Computed values

| formula | symmetry | case | theory | remark | cell volume per atom [Å^3/atom] | measured |
|---|---|---|---|---|---|---|
| Sn2SiGe3 | P3m1 | -1% biaxial strain in the (0001) plane | GFN1-xTB (tight binding) | - | 26 | - |
| HfTi<sub>2</sub>SiO<sub>8</sub> | Pmmm | at 7.5 gigapascals | DFT (PBE) | - | 10 | - |
| YPb<sub>2</sub>TaO<sub>6</sub> | Amm2 | uniaxial strain ε = +1.5% along [010] | PW91 | - | 16 | - |
| BiGaS3 | R3c | - | DFT (PBEsol) | - | 22 | - |
| LiBeAs | P4/nmm | - | WC | - | 14 | volume 14.57 Å³/atom (diffraction) |
| In<sub>3</sub>As<sub>2</sub>Sb | Imm2 | - | rev-vdW-DF2 | - | 32 | - |
| Ge<sub>5</sub>Si | P-3m1 | - | DFT (r2SCAN) | - | 22 | - |
| TiBaN2 | P-6m2 | - | DFT (PBE) | - | 19 | - |
| CoBiTe | P2/m | -1.2% uniaxial strain along [100] | DFT (PBE) | - | 23 | - |
| Zn<sub>2</sub>HfSnN<sub>4</sub> | Pc | at 4 gigapascals | PET-OMat-S (machine-learned potential) | - | 13 | - |
| GeBi2Sb2Te7 | P-3m1 | -2.4% biaxial strain in the (0001) plane | rev-vdW-DF2 | - | 32 | - |
| Li<sub>2</sub>AgBi | Fm-3m | - | DFT (PBEsol) | - | 18 | Li2AgBi (F-43m): volume 19.10 Å³/atom (diffraction) |
| BaSrTi<sub>2</sub>O<sub>6</sub> | P4/mmm | -1.2% (100) biaxial strain | CHGNet 0.3.0 (machine-learned potential) | - | 13 | - |
| BiFeO<sub>3</sub> | R3m | - | MACE-MPA-0 (machine-learned potential) | not the ground state | 14 | BiFeO3 (R3c): volume 12.46 Å³/atom (298 K, diffraction) |
| Hf2TaNi2Si3 | Cm | -1.6% biaxial strain in the (001) plane | DFT (PBEsol) | - | 14 | - |
| Ga<sub>2</sub>AlAs<sub>3</sub> | Imm2 | - | rSCAN | - | 23 | - |